| crystal | symmetry | case | theory | remark | result | experiment |
|---|---|---|---|---|---|---|
| CSi₆Sn | R3m, rhombohedral | - | PET-OMat-S (machine-learned potential) | - | mean atomic volume 19.0 Å³ per atom | - |
| AlBPSb | Pmm2, orthorhombic | - | PBE+D3 | - | mean atomic volume 19.1 Å³ per atom | - |
| H₂MnO₂ | - | 2D sheet, +2% biaxial strain in its plane | PW91 | - | EA 1.25 eV | - |
| scandium aluminate | Cm, monoclinic | +1.5% biaxial strain in the (100) plane | PBEsol | - | energy relative to the unstrained structure 3.066 meV per atom; average in-plane stress (tensile positive) 3.086 GPa | - |
| Cd₃Pd | Pm3̄m, cubic | on the lattice of PdAu3 | PBE | - | νH 0.378; longitudinal wave speed cL in a polycrystal 4.331 km s⁻¹; vt (polycrystal) 1.919 km s⁻¹; elastic-constant Debye temperature TD 249.6 K | - |
| Pb₂SSe | R3̄m, rhombohedral | - | PBE | - | mean atomic volume 28.8 Å³ per atom | - |
| AgGaMnPt | F4̄3m, cubic | - | MACE-MPA-0 (machine-learned potential) | - | mean atomic volume 15.7 Å³ per atom | - |
| spinel FeCr2S4 | Fd-3m | - | MACE-MPA-0 (machine-learned potential) | - | mean atomic volume 17.4 Å³ per atom | volume 17.85 Å³/atom (diffraction) |
| Ag₂CuIn | P3m1, trigonal | -1.5% biaxial strain in the (0001) plane | PBEsol | doubtful: the k-mesh, or the interpolation on it, may be too coarse | density of electronic states g(E) within roughly 0.2 eV on either side of the Fermi level 0.300 states/eV per atom | - |
| C₅Ta₃Ti₂ | I4/mmm, tetragonal | - | r²SCAN | - | lattice parameter a 3.131 Å; c-axis length 22.05 Å; D_calc 10.73 g/cm^3; average nearest-neighbor distance 2.163 Å | - |
| O₂PbSn | P4mm, tetragonal | -2% uniaxial strain along [001] | PBE+D3 | - | conduction-band effective mass 0.26 mₑ | - |
| Hf₃S₈Zr | P3̄m1, trigonal | - | r2SCAN+rVV10 | - | enthalpy of formation -1.88 eV atom⁻¹ | - |
| B5P3As2 | R3m | +3% uniaxial strain along [0001] | MS2 | - | calculated smallest valence-to-conduction band gap at the same k-point 3.073 eV | - |
| SSeZr | C2/m, monoclinic | - | PBE+D3(BJ) | - | mean atomic volume 23.2 Å³ per atom | - |
| S₂Se₂TiW | P6̄m2, hexagonal | - | LDA | doubtful: it includes the strain energy of another functional's geometry | enthalpy of formation -0.96 eV atom⁻¹ | - |
| AlB₂N₂P | P3m1, trigonal | - | PBEsol | - | conduction-band effective mass 0.40 mₑ | - |
| NiTi martensite | - | -1.5% biaxial strain in the (010) plane | r²SCAN | - | lowest optical phonon frequency at Γ (imaginary shown as negative) 159.2 cm⁻¹ | - |
| CdMn₃O₁₆Rh₈ | P4̄m2, tetragonal | - | PBE+U | - | largest atomic spin magnetic moment 4.570 μB | - |
| IrCoAgAl | F-43m | on the lattice of IrCoNiAl | WC | - | magnetic moment per atom 0.27 μB/atom | - |
| anatase titanium dioxide | I4₁/amd, tetragonal | - | mBJ | - | harmonic average of the effective mass of holes over crystal directions 1.911 mₑ | hole mass 0.8 m_e (anatase) |
| KLiTe2 | P63/mmc | - | PBE+D3(BJ) | - | mean atomic volume 33.4 Å³ per atom | - |
| inverse perovskite Ca₃OSn | - | - | LDA | - | mean atomic volume 20.9 Å³ per atom | volume 22.59 Å³/atom (diffraction) |
| Fe₄MnPd₅ | P2/m, monoclinic | - | MACE-MPA-0 (machine-learned potential) | - | mean atomic volume 14.2 Å³ per atom | - |
| InN₃Sc₂ | C2/m, monoclinic | +1.5% shear strain between [001] and [010] | PET-OMAD-S (machine-learned potential) | - | energy relative to the unstrained structure 1.151 meV per atom; shearing stress (τ) 2.079 GPa | - |